Computed values

DFT-PBEsol gives Cu4PtTi [F-43m, #216] ([110], [001] shear strain component = +3%) a lowest ω_opt(Γ) (< 0 if imaginary) of 71.61 cm^-1.

DFT-r2SCAN gives ordered In0.5Al0.5MoO4 [P-3m1, #164] ((0001) plane strained biaxially by -0.5%) a strain energy per atom of 0.455 meV/atom and an avg. in-plane stress (+ = tension) of -0.898 GPa.

DFT-PBEsol predicts that TaTiN [P4/mmm, #123] has a formation energy from the elements of -1.22 eV atom⁻¹.

N12 gives LaK2RbBr6 [R3, #146] ((0001) in-plane biaxial strain of +1%, no out-of-plane cell relaxation) a calculated E_g (direct) of 3.234 eV.

DFT-r2SCAN predicts that Y2AuZn [Pm] has a formation energy from the elements of -0.67 eV atom⁻¹.

DFT-HSE06 gives Mo3CrTi2 [R-3m, #166] a polycrystalline P-wave velocity of 6.471 km/s, a transverse sound velocity v_t of the polycrystalline aggregate of 3.192 km/s and a θ_D^el of 426.6 K.

DFT-r2SCAN gives MnSr2O3 [C2/m, #12] a volume of 14.7 Å3/atom.

AM05+SOC gives dicobalt boride (Co2B) [I4/mcm, #140] ((001) plane strained biaxially by +0.8%) a DOS near E_F (about ±0.2 eV) of 1.130 states/eV per atom, a maximum local spin moment of 0.989 μ_B and a largest orbital moment magnitude on any atom of 0.037 μ_B. In the lab, unstrained Co2B (tetragonal I4/mcm) shows an ordered moment of 0.76 μB (for Co, magnetization).

DFT-HSE06 gives InZnSr4 [P4/mmm, #123] (ε_[001] = +1.2%, uniaxial) (remark: without LO-TO splitting) an ω_max(Γ) of 112 cm^-1.

DFT-PBEsol gives AuSc2Ag [Fm-3m, #225] a formation energy from the elements of -0.58 eV atom⁻¹.

HISS+SOC predicts that WTiSi [Pmmn] (on the lattice of WMoSi) has a DOS near E_F (about ±0.2 eV) of 0.316 states/eV per atom.

DFT-HSE06 gives rocksalt barium telluride a calculated energy band gap of 2.33 eV.

DFT-r2SCAN gives ordered SnS0.2Se0.4Te0.4 [R3m, #160] (remark: doubtful: the gap is so narrow that the bands may be inverted) a harmonic mean of the directional hole effective masses of 0.191 m_0.

DFT-HSE06 gives AlNiMoTa [F-43m, #216] an arithmetic mean of the Voigt and Reuss shear moduli of 93.90 GPa, an isotropic Young's modulus in the Voigt–Reuss–Hill (VRH) scheme of 243.6 GPa, an elastic stiffness constant C11 of 333.5 GPa, an elastic stiffness constant C12 of 133.7 GPa, an elastic stiffness constant C44 of 90.11 GPa and an isotropic Poisson ratio (VRH) of 0.297.

mBEEF predicts that Ru2Ti2CN [Imm2, #44] has a DOS near E_F (about ±0.2 eV) of 0.579 states/eV per atom.

BLYP gives ZnPtHf [P-62m, #189] a DOS near E_F (about ±0.4 eV) of 0.592 states/eV per atom.

PET-MAD-S 1.6 (machine-learned potential) gives RhTiGe [P-62m, #189] a bulk modulus B of 168 GPa.

rev-vdW-DF2 gives AlTe [R3m] (at 2 GPa) (remark: without LO-TO splitting) an ω_max(Γ) of 443 cm^-1.

DFT-HSE06 gives GaCdSbTe [R3m, #160] ((0001) plane strained biaxially by +1.5%) a calculated E_g (direct) of 0.439 eV, a strain energy per atom of 4.008 meV/atom and an avg. in-plane stress (+ = tension) of 1.310 GPa.

DFT-PBEsol gives InScMg2 [P4/mmm, #123] a formation energy from the elements of -0.28 eV atom⁻¹.

LDA (VWN) gives AuRb4HCl2 [P2/m, #10] (remark: doubtful) a harmonic mean of the directional hole effective masses of 3.081 m_0.

MACE-MPA-0 (machine-learned potential) predicts that Sr2RuAlO6 [Fm-3m] (+1.5% biaxial strain in the (001) plane) (remark: not the ground state) has a strain energy per atom of 4.107 meV/atom and an avg. in-plane stress (+ = tension) of 3.617 GPa.

PBEsol+DMFT predicts that GaNiFeTa [I-4m2, #119] has a long-time d-shell moment in the paramagnet (maximum over sites) of 0.868 μ_B, a largest instantaneous d-electron local moment of 1.847 μ_B and a mass enhancement factor of 1.981.

PET-OMat-S (machine-learned potential) predicts that LaCaNaF6 [P3, #143] ((0001) plane strained biaxially by -1%) has a volume of 13.6 Å3/atom.

MS-B86bl gives Ta3Ni [Pm-3n] (on the lattice of V3Ni) a DOS near E_F (about ±0.2 eV) of 0.794 states/eV per atom and a maximum local spin moment of 0.000 μ_B.

optB88-vdW gives PtFrH [Cmcm, #63] a volume of 27.0 Å3/atom.

DFT-PBEsol predicts that W2ZnCaO8 [I-4, #82] has an average ε_∞ of 4.610, a directionally averaged long-wavelength refractive index of 2.147 and a birefringence Δn (n_e − n_o) of 0.010.

PET-OMAD-S (machine-learned potential) gives ordered AgAlS0.5Se1.5 [C2, #5] (ε_[100] = +2.4%, uniaxial) a volume of 23.2 Å3/atom.

DFT-r2SCAN gives CuTiB [P-3m1, #164] a volume of 11.5 Å3/atom.

PBEsol+SOC gives SrPtZn [P63/mmc] (on the lattice of BaPtZn) (remark: doubtful) a DOS near E_F (about ±0.2 eV) of 0.435 states/eV per atom.

DFT-PBEsol predicts that MoPt2-type Pt2V ((001) plane strained biaxially by -1%) (remark: without LO-TO splitting) has an ω_max(Γ) of 247 cm^-1.

TASK gives ZnAgAsO4 [I-4, #82] (remark: doubtful) a harmonic mean of the directional hole effective masses of 2.319 m_0.